First-principles data

formula; space group; system; method; remark; mean atomic volume [Å³ per atom]; experiment
TiGeSiO6; P2; -1% uniaxial strain along [010]; PET-OMAD-S (machine-learned potential); -; 16.7; -
Al6PAs5; P3m1; -; GFN1-xTB (tight binding); -; 21.6; -
O4 Ta1 V1; Cmmm, No. 65; -; PET-OMat-S (machine-learned potential); -; 11.5; -
Mg2Cd4ZnS7; R-3m; +1% biaxial strain in the (0001) plane; PET-OMAD-S (machine-learned potential); -; 18.7; -
Nb1 O6 Sc1 Sr2; P4/mmm, No. 123; -; MACE-MPA-0 (machine-learned potential); -; 13.8; -
NbMoS3; P21/m; -; DFT (PBE); -; 17.3; -
Ni4 Y1 Zn1; Cmmm, No. 65; -; MACE-MPA-0 (machine-learned potential); -; 14.1; -
SrRuPt; Imma; -; SevenNet-0 (machine-learned potential); -; 19.9; -
Cl2 Mg1; P4₂/mnm, No. 136; under biaxial strain of +2% in the (001) plane; SCAN; -; 22.1; unstrained Cl2 Mg1 (P-3m1): volume 22.68 Å³/atom (diffraction)
Cr1 O6 Re1 Sr2; Fm3̄m, No. 225; -; CHGNet 0.3.0 (machine-learned potential); -; 12.4; -
Al3 As2 Ga1 P2; Pm, No. 6; -; DFT (PBE); -; 22.2; -
Ac1 N1; P6₃mc, No. 186; -; MACE-MPA-0 (machine-learned potential); -; 25.1; -
N8 Si3 Zr3; R3̄m, No. 166; uniaxial [112̄0] strain of +1%; PET-OMAD-S (machine-learned potential); -; 10.9; -
2H-GeC; -; -; DFT (PBEsol); -; 11.9; -
Ca2 Se3 Sn2 Te3; Cm, No. 8; -; DFT (PBEsol); -; 29.5; -
enargite-type Cu₃PS₄; -; -; PET-OMat-S (machine-learned potential); -; 17.5; volume 17.52 Å³/atom (diffraction)
B2 RuSc; Pm-3m; -; DFT (r2SCAN); -; 16.4; volume 16.43 Å³/atom (diffraction)
NbZrTi2O8; Pmm2; -; DFT (PBEsol); -; 10.2; -
In4AlSb5; I-4; -; PW91; -; 35.4; -
Ga1 N2 Sc1; P4/mmm, No. 123; uniaxial [110] strain of +0.8%; DFT (PBE); -; 10.8; -
Li2FeP2Se6; P312; -; PET-OMat-S (machine-learned potential); -; 22.3; -
Al8 Co3 Cu3 Pt2; Pmm2, No. 25; under biaxial strain of +2.4% in the (001) plane; SevenNet-0 (machine-learned potential); -; 13.1; -
Ti2Cd; I4/mmm; -; PET-OMat-S (machine-learned potential); -; 18.5; volume 18.36 Å³/atom (diffraction)
Cr2 Mo1 N4 Zr1; P3m1, No. 156; P3m1 chemical order, 6% hetero-pairs; DFT (PBEsol); doubtful: the run may have ended in a false, metastable or unconverged electronic or spin state; 9.3; -